First-principles data

With r2SCAN meta-GGA, we obtain for CaNi4Si6 (I-42m, No. 121) a calculated VBM–CBM gap of 0.00 eV. Calculations on Ag2O6PTa (C2/m, No. 12) with PBE0 yield a calculated VBM–CBM gap of 4.63 eV. Calculations on the (100) surface of Au2Zn2In (I4/mmm) (9.2 Å film) with r2SCAN meta-GGA yield a calculated VBM–CBM gap of 0.00 eV. With WC, we obtain for SeZn (P4_2/mnm, No. 136) a calculated VBM–CBM gap of 1.22 eV. Experimentally, SeZn (cubic, F-43m) has a band gap of 2.6 eV. With MN12-SX, we obtain for NaCl-type GaP a calculated VBM–CBM gap of 0.00 eV. Measurements on GaP (sphalerite) find a band gap of 2.3 eV. Calculations on a (100) slab of AgPRb2S4 (P-1, No. 2) (11.5 Å thick film) with HSEsol yield a calculated VBM–CBM gap of 3.39 eV. In the lab, bulk AgPRb2S4 (P-1) shows a band gap of 2.6 eV (298 K, diffuse reflectance). Calculations on MoPd7Rh (Fmm2, No. 42) with HSE06 hybrid DFT yield a calculated VBM–CBM gap of 0.00 eV. Calculations on a (110) slab of AlLiSe2 (I-42d, No. 122) (8.3 Å thick film) with HSE06 hybrid DFT yield a calculated VBM–CBM gap of 3.81 eV. As measured, bulk AlLiSe2 (Pna21) has a band gap of 3.6 eV (powder, optical band gap). Calculations on Mo3Nb2TaW3 (Cm, No. 8) with GGA-PBEsol yield a calculated VBM–CBM gap of 0.00 eV. With GGA-PBEsol, we obtain for the (100) surface of BaMnPF (P4/nmm) (3.9 Å film) a calculated VBM–CBM gap of 0.00 eV. Calculations on the (11-20) surface of BaAg2 (P6/mmm) (12.0 Å film) with HSE12 yield a calculated VBM–CBM gap of 0.00 eV. Calculations on CaAgSb (Pnma) with HSE06 hybrid DFT yield a calculated VBM–CBM gap of 0.34 eV.